{"formula": "CuGaSeTe", "sg": "I212121", "case": "+3% biaxial strain in the (001) plane", "xc": "PET-MAD-S 1.6 (machine-learned potential)", "remark": "without LO-TO splitting", "top zone-centre optical mode [cm⁻¹]": 214}
{"formula": "hexagonal ordered InSe0.5S0.5", "sg": "P-6m2, #187", "xc": "DFT (LDA)", "remark": "doubtful: the gap is so narrow that the bands may be inverted", "hole conductivity effective mass (directional harmonic mean) [m₀]": 0.088}
{"formula": "hexagonal NaNbS2", "sg": "P63/mmc, #194", "case": "(10-10) in-plane biaxial strain of -1.5%", "xc": "PET-OMAD-S (machine-learned potential)", "mean atomic volume [Å³/atom]": 17.2, "measured": "unstrained NaNbS2 (P63/mmc): volume 17.81 Å³/atom (diffraction)"}
{"formula": "tetragonal Ba2TiNbO6", "sg": "P4/mmm, #123", "case": "2.5 GPa", "xc": "DFT-PBEsol", "unit-cell edge length a [Å]": 4.010, "length of lattice vector c [Å]": 8.003, "density [g/cc]": 6.600, "nearest-neighbor distance averaged over all atoms [Å]": 2.155, "minimum first-shell coordination distance d_min of Ti [Å]": 1.993, "distance from Ti to its farthest first-shell neighbor [Å]": 2.005}
{"formula": "Hf2ZrNbO8", "sg": "I-42m", "xc": "SCAN", "remark": "doubtful", "N(E) within ~0.4 eV of E_F [states/eV per atom]": 0.319}
{"formula": "monoclinic Sr2CuFeF9", "sg": "P21, #4", "xc": "PBE+U", "mean atomic volume [Å³/atom]": 14.3}
{"formula": "hexagonal ordered W0.25Mo0.75S2", "sg": "P-6m2, #187", "xc": "DFT-PBE", "electron effective mass [m₀]": 0.59}
{"formula": "HfZrSe3Te", "sg": "P3m1", "xc": "r²SCAN+rVV10", "remark": "doubtful: it includes the strain energy of another functional's geometry", "ΔE_f [eV per atom]": -1.42}
{"formula": "monoclinic HfSn3O8", "sg": "C2/m, #12", "case": "(001) in-plane biaxial strain of +0.8%", "xc": "SevenNet-l3i5 (machine-learned potential)", "strain energy E_s [meV/atom]": 1.218, "average in-plane normal stress (+ tensile, − compressive) [GPa]": 1.936}
{"formula": "rock-salt lithium hydride", "case": "-1.5% uniaxial deformation along [110]", "xc": "DFT (LDA)", "mean atomic volume [Å³/atom]": 7.6, "measured": "unstrained LiH (Fm-3m): volume 8.45 Å³/atom (diffraction)"}
{"formula": "rhombohedral Pt2CoPdSi8", "sg": "R-3m, #166", "xc": "MACE-MPA-0 (machine-learned potential)", "G_Hill [GPa]": 22.49, "polycrystalline Young's modulus (Hill) [GPa]": 64.18, "elastic tensor component C11 [GPa]": 164.2, "elastic tensor component C12 [GPa]": 122.5, "elastic tensor component C13 [GPa]": 139.5, "elastic tensor component C33 [GPa]": 223.5}
{"formula": "monoclinic In3Ga5TeSe7", "sg": "Cm, #8", "case": "+2.4% biaxial strain parallel to (100), zero out-of-plane strain", "xc": "PBE+D3(BJ)", "strain energy E_s [meV/atom]": 8.324, "average in-plane normal stress (+ tensile, − compressive) [GPa]": 2.074}
{"formula": "Ba2STe", "sg": "R-3m", "case": "-0.75% biaxial strain in the (0001) plane", "xc": "DFT-r2SCAN", "strain energy E_s [meV/atom]": 0.891, "average in-plane normal stress (+ tensile, − compressive) [GPa]": -0.452}
{"formula": "tetragonal molybdenum digermanide", "case": "3 GPa", "xc": "DFT-PBEsol", "unit-cell edge length a [Å]": 3.279, "length of lattice vector c [Å]": 8.147, "density [g/cc]": 9.145, "nearest-neighbor distance averaged over all atoms [Å]": 2.656, "average Mo-site bond length (10 nearest neighbors) [Å]": 2.686, "measured": "MoGe2 (β, I4/mmm) at ambient pressure: a = 3.313, c = 8.195 Å (X-ray diffraction); MoGe2 (β, MoSi2 type, I4/mmm) at ambient pressure: density 8.91 g/cm³ (calculated from X-ray cell)"}
{"formula": "rhombohedral Co2Al3", "sg": "R-3m, #166", "xc": "EAM (force field)", "remark": "doubtful: it relaxed to a cell whose proportions differ from the given one's by over 8%", "elastic tensor component C44 [GPa]": 40.94, "Poisson's ratio (Voigt–Reuss–Hill average)": 0.296, "polycrystalline longitudinal elastic wave velocity v_l [km/s]": 5.684, "aggregate shear-wave velocity V_S [km/s]": 3.060, "Debye temperature from elastic wave velocities [K]": 419.6}
{"formula": "tetragonal FePt2Ni3", "sg": "P4/mmm, #123", "xc": "PET-OMat-S (machine-learned potential)", "mean atomic volume [Å³/atom]": 12.7}